First-principles data

With HSE06, we obtain for Ba2CaO3 (Immm, No. 71) (in the unit cell of Ba2SrO3) a calculated minimum direct band gap of 3.609 eV.

Calculations on Sr2TlIO6 (R3, No. 146) with GW (G₀W₀@PBE) yield a calculated minimum direct band gap of 4.191 eV.

With HSE06, we obtain for Na2CaHfTe4 (P2/m) (at 4 GPa) a calculated minimum direct band gap of 0.656 eV.

In experiments on unstrained SnO2 (rutile, P42/mnm), the band gap is 3.7 eV (0 K). Calculations on rutile tin dioxide ([110] axis strained uniaxially by -4.5%) with mBEEF yield a calculated minimum direct band gap of 1.932 eV.

As measured, InAs (wurtzite, P63mc) has a band gap of 0.44 eV (nanostructure, 300 K, polarized photocurrent spectroscopy). Calculations on wurtzite InAs (P63mc) with HSE06 yield a calculated minimum direct band gap of 0.448 eV.

Calculations on SnC2N2Te2 (P-1, No. 2) with HSE06 yield a calculated minimum direct band gap of 2.447 eV.

With HSE06, we obtain for CsMg4Sb3 (P4/mmm) (at 2 GPa) a calculated minimum direct band gap of 1.423 eV.

With HSE06, we obtain for BaPbSO6 (P312, No. 149) (in the unit cell of RaPbSO6) a calculated minimum direct band gap of 3.105 eV.

Experiment gives HgGa2S4 (I-4) a smallest direct gap of 2.85 eV (single crystal, 300 K, approximate, onset of direct transitions, Schottky barrier photosensitivity spectrum). Calculations on defect chalcopyrite mercury thiogallate with HSE06 yield a calculated minimum direct band gap of 2.687 eV.

With WC, we obtain for CdAlSbTe (R3m, No. 160) a calculated minimum direct band gap of 0.855 eV.

Calculations on KAg3ZrSe4 (P-43m, No. 215) ([110] axis strained uniaxially by +0.8%) with HSE06 yield a calculated minimum direct band gap of 2.819 eV, an E_strain of 0.068 meV/atom and a uniaxial tensile stress (negative in compression) of 0.087 GPa.

With GW (G₀W₀@r²SCAN), we obtain for KRhS2 (R-3m, No. 166) a calculated minimum direct band gap of 0.676 eV.

Calculations on RbKLi2Se2 (P4mm, No. 99) (ε_biax = -3% in the (110) plane) with MS1 yield a calculated minimum direct band gap of 3.400 eV.

In the lab, unstrained CuGaS2 (chalcopyrite, I-42d) shows a band gap of 2.48 eV (polycrystal, 300 K, direct, photoacoustic spectroscopy). Calculations on chalcopyrite CuGaS2 (I-42d) (-2% uniaxial strain along [110]) with PBEsol yield a calculated minimum direct band gap of 0.852 eV.

With HSE06, we obtain for Rb2SrCd2S4 (C2/m, No. 12) (ε_biax = +1% in the (001) plane) a calculated minimum direct band gap of 2.717 eV.

Calculations on Mg6TiO8 (Fm-3m, No. 225) ([001] axis strained uniaxially by -0.75%) with DSH yield a calculated minimum direct band gap of 7.760 eV.